First-principles data

Ni2Mo3O8 (P6_3mc) was studied in HSE06, where its energy of formation equals -1.80 eV/atom. LiPd6Te (I4/mmm) was studied in r2SCAN, where its surface energy of the lowest termination of the easiest face equals 0.40 J/m². ZrOsSi (P-62m) was studied in r2SCAN, where its density equals 10.76 g/cm³, its energy above competing phases equals 14 meV/atom, its cohesive energy equals 7.06 eV/atom and its states at Fermi level equals 0.44 per eV per atom. Within r2SCAN, Hf2ZrO (Cc) is found to have a shear modulus of 78 GPa and a Young's modulus of 200 GPa. Interstitial Se in Zn3Mo2O9 (P21/m) was studied in the study of a defect (r2SCAN, against HSE06's band edges), where its defect's formation energy in mid-gap, under the growth that favours it equals 2.46 eV and its interstitial's formation energy in mid-gap, from its element equals 2.46 eV. Within r2SCAN, interstitial C in GdYO2 (P63/mmc) is found to have a binding energy of one added C atom of -0.90 eV, a volume that one added C atom takes up of 1.8 Å³ and a change of the cell's net moment with one C atom added of 0.98 μB. Within r2SCAN, Mn9Ga7 (P4mm) is found to have a shear modulus of 61 GPa and a Young's modulus of 150 GPa. Ba12CaAu7 (11-20) (R-3) was studied in r2SCAN (remark: perhaps lowered by a distortion), where its surface energy equals 0.41 J/m2. Within HSE06, Zn2SiO4 (R-3) is found to have a calculated band gap of 4.83 eV. Experiment gives it a band gap of 5.4 eV (willemite). Ti8O2N3 (20-1) (C2/m) was studied in r2SCAN, where its surface energy equals 1.61 J/m2. Within HSE06, Ag3VO4 (silver orthovanadate) (C2/c) is found to have a calculated band gap of 2.36 eV. Cr2SiB2 (Cmmm) was studied in r2SCAN, where its calculated band gap equals 0.00 eV. Within HSE06, AcTaO4 (Cmc2_1) is found to have a calculated band gap of 4.81 eV. Within r2SCAN+U, Na3BiNi2O6 (131) (C2/m) is found to have a surface energy of 0.86 J/m2. HfTeO5 (Cc) was studied in r2SCAN, where its density equals 7.67 g/cm³, its energy above competing phases equals 91 meV/atom and its cohesive energy equals 5.36 eV/atom. The (100) surface of theta-CuAl2 (I4/mcm) (slab: large) was studied in r2SCAN, where its adsorption energy of OH by r2SCAN equals -1.55 eV, its adsorption energy of OOH by r2SCAN equals 2.59 eV and its adsorption energy of OH less that of OOH by r2SCAN equals -4.142 eV. Within r2SCAN+rVV10, CdAlSbTe (R3m) is found to have an electrons' distance to the next band at their edge of 0.45 eV, a holes' least distance to the next band, among the states near their edge of 0.00 eV, a hole mass in the lightest direction of 0.31 mₑ, a hole mass in the heaviest direction of 1.15 mₑ, a distance from the holes' edge to the other spin's of 0.00 eV and a holes' distance to the next band at their edge of 0.00 eV. YPtGe (Pnma) was studied in r2SCAN, where its density equals 10.19 g/cm³, its energy above competing phases equals -82 meV/atom, its cohesive energy equals 5.79 eV/atom and its states at Fermi level equals 0.39 per eV per atom. Mn4Fe3Al (Immm) was studied in r2SCAN, where its volume equals 13.0 Å³/atom. Within r2SCAN+U, Li12Fe4NbO3(HPO4)3(PO4)4(OH) (P1) is found to have a shear modulus of 39 GPa and a Young's modulus of 99 GPa. Rb2WF6 (P-3m1) was studied in r2SCAN, where its volume equals 16.6 Å³/atom. Within r2SCAN, inverse spinel nickel manganite (Imma) is found to have a volume of 10.4 Å³/atom. When NiMn2O4 (Fd-3m) is measured, the volume is 10.77 Å³/atom (diffraction). GePN3 (P2_1) was studied in r2SCAN, where its net moment equals 0.00 μB/atom. Within r2SCAN+rVV10, against HSE06's band edges, Pd_As in monoclinic diarsenic triselenide is found to have a defect's donor level, below the conduction-band bottom of 1.54 eV, a defect's acceptor level, above the valence-band top of 1.11 eV and a defect's deepest level, from the nearer band edge of 0.90 eV. Within r2SCAN, Fe4Ni15Sn (P4/mmm) is found to have a density of 9.06 g/cm³, an energy above competing phases of 13 meV/atom, a cohesive energy of 4.68 eV/atom and a states at Fermi level of 0.56 per eV per atom. Within r2SCAN, C15 MgCu2 (111) (slab: large) is found to have an adsorption energy of Cl by r2SCAN of -1.89 eV, an adsorption energy of OH by r2SCAN of -1.44 eV and an adsorption energy of Cl less that of OH by r2SCAN of -0.453 eV. Within r2SCAN, Hf9S17 (P3m1) is found to have a calculated band gap of 0.00 eV. Within r2SCAN, Mo as a dilute alloying solute in Nb3B2 (P4/mbm) is found to have a heat of solution of Mo of -0.21 eV, a heat of solution of Mo at saturation of -0.02 eV and a change of volume by one atom of Mo of -2.4 Å³. Within r2SCAN, Co11Ga24Al (I4/mmm) is found to have a bulk modulus of 122 GPa. ZrSn2F8 (P-1) was studied in r2SCAN+rVV10, where its net moment equals 0.00 μB/atom. Ta2Te3 (P6_3/mmc) (no spin) was studied in r2SCAN+rVV10, where its energy of formation equals -0.21 eV/atom. Within HSE06, TlAgCdTe3 (Cm) is found to have a calculated least direct gap of 0.27 eV and a calculated band gap with spin-orbit coupling of 0.08 eV.